Computed values

| Compound | Symmetry | Case | Functional | Remark | Result | measured |
|---|---|---|---|---|---|---|
| Cs2Ni2W3O12 | P2_13 | temperature: 300 | r²SCAN+U | - | share of the heat-carrying phonons' scattering that is by four-phonon collisions at 300 K by the Boltzmann equation in r2SCAN+U 29.5 %; free path beyond which half of the heat is carried at 300 K by the Boltzmann equation in r2SCAN+U 18.2 nm | - |
| LuPd2Ag2 | C2/m | spin-orbit: if heavy | the Boltzmann equation for a metal (r²SCAN, scaled by Ziman's formula, with PBEsol's spin-orbit correction) | - | phonon-limited resistivity at 77 K by Ziman's formula in r2SCAN, with any correction for spin-orbit coupling 2.12 μΩ cm | - |
| BaPt2S3 | P4_12_12 | - | r2SCAN | - | net moment 0.00 μB/atom | - |
| Sr2Pd9Sb3 | C2/c | (11-1)-oriented surface | r2SCAN | - | surface energy 1.03 J/m2 | - |
| LiBTe2 | I-42d | (110)-oriented surface | r2SCAN | - | surface energy 0.26 J/m2 | - |
| BeGaAsTe | P3m1 | - | HSEsol | - | volume 22.1 Å³/atom | - |
| LaNiP2 | Pnma | - | r2SCAN | - | net moment 0.00 μB/atom | - |
| TlInSeS | R3m | temperature: 300, bands: hse06, carriers: electrons, doping: 19 | AMSET without the carriers' screening of phonons (r²SCAN's bands fitted to HSE06's, with spin-orbit coupling) | - | mobility of electrons at 300 K by AMSET 108 cm²/(V s); mobility of electrons at 300 K by AMSET along the second-best axis 90 cm²/(V s); share of polar phonons in the pure crystal's scattering of electrons at 300 K 99 %; rate at which polar phonons scatter electrons in the pure crystal at 300 K 72.8 per ps; mobility with 10¹⁹ electrons per cm³ at 300 K by AMSET 93 cm²/(V s); conductivity with 10¹⁹ electrons per cm³ at 300 K by AMSET 148 S/cm | - |
| NiSeO4 | Cmcm | - | r²SCAN+U | - | energy of formation -0.99 eV/atom | - |
| BaSnGe | Pnma | (001)-oriented surface | r2SCAN | - | ionization energy 3.45 eV | - |
| RaUO4 | Pbcm | - | r²SCAN+U | - | volume 16.9 Å³/atom | - |
| MgBe2S3 | Cmc2_1 | temperature: 300 | HSE06 | - | lattice thermal conductivity in its best direction at 300 K by the Boltzmann equation in HSE06 27.23 W/(m K); mean lattice thermal conductivity with one isotope of each element at 300 K by the Boltzmann equation in HSE06 26.80 W/(m K); share of the heat-carrying phonons' scattering that is by four-phonon collisions at 300 K by the Boltzmann equation in HSE06 5.2 %; free path beyond which half of the heat is carried at 300 K by the Boltzmann equation in HSE06 199.6 nm; lattice thermal conductivity along a at 300 K by the Boltzmann equation in HSE06 24.48 W/(m K); lattice thermal conductivity along b at 300 K by the Boltzmann equation in HSE06 27.23 W/(m K) | - |
| Mg6NiO8 | Fm-3m | (311)-oriented surface, no spin | r2SCAN | may be polar | surface energy 2.22 J/m2 | - |
| LaPtO | Cmcm | - | LDA | - | energy of formation -2.18 eV/atom | - |
| Li3Ti2O5 | C2/m | - | r²SCAN+U | - | shear modulus 96 GPa; Young's modulus 231 GPa | - |
| CrB2 | P6_3/mmc | - | r2SCAN | - | volume 8.0 Å³/atom | CrB2 (P6/mmm): volume = 7.82 Å³/atom (diffraction) |
| BeSiS3 | C2221 | - | r²SCAN+rVV10 | - | Debye mean of the sound speeds 4.56 km/s; highest sound speed in any direction 8.21 km/s; lowest sound speed in any direction 2.97 km/s; acoustic impedance of a polycrystal 17.1 MRayl; least lattice thermal conductivity at 300 K by Cahill's model 1.04 W/(m K) | - |
| Ra3Sn2O5S2 | I4/mmm | - | r²SCAN+rVV10 | - | net moment 0.00 μB/atom | - |
| Zn4H2SCl4 | I-4 | - | HSE06 | - | volume 24.6 Å³/atom | - |
| Cu3PO4 | P-3m1 | - | r²SCAN+rVV10 | - | density 5.37 g/cm³; energy above competing phases 101 meV/atom; cohesive energy 4.69 eV/atom | - |
| GeSe2 | Fdd2 | (311)-oriented surface | r²SCAN+rVV10 | - | surface energy 0.37 J/m2 | - |
| ZnI2Cl | C2 | (20-1) surface | r2SCAN | - | surface energy 0.16 J/m2 | - |
| Pb5Bi4Ge2Te13 | P-1 | - | HSE06 | - | calculated band gap 0.97 eV | - |
| GeSiO4 | I-4 | - | r²SCAN0 | - | net moment 0.00 μB/atom | - |
| PbCeTeO6 | P212121 | - | PBEsol | - | calculated band gap 0.93 eV | - |
| Li2Mg4Pd4GeSb3 | Cmm2 | - | r²SCAN+rVV10 | - | bulk modulus 88 GPa | - |
| half-Heusler TaPtGa | - | gap: G0W0, wavelength: 365, period: 100, width: 30, height: 150 | r²SCAN with the gap of G0W0 from r²SCAN, with independent particles | - | film's refractive index n at 365 nm 2.84; film's extinction coefficient k at 365 nm 4.16 | - |
| KBaBiWO6 | Cm | - | r2SCAN | - | density 7.22 g/cm³; cohesive energy 5.30 eV/atom | - |
| Ni12Al7 | R-3 | - | r2SCAN | - | energy of formation -0.46 eV/atom | - |
| pilsenite (Bi4Te3) | - | - | optB86b-vdW | - | net moment 0.00 μB/atom | - |
| wurtzite-derived BeCN2 | - | - | time-dependent LDA | - | main peak of electron energy loss by TDDFT 30.8 eV | - |
| La3Ge4Si2N11 | P4bm | - | r2SCAN | - | bulk modulus 129 GPa | - |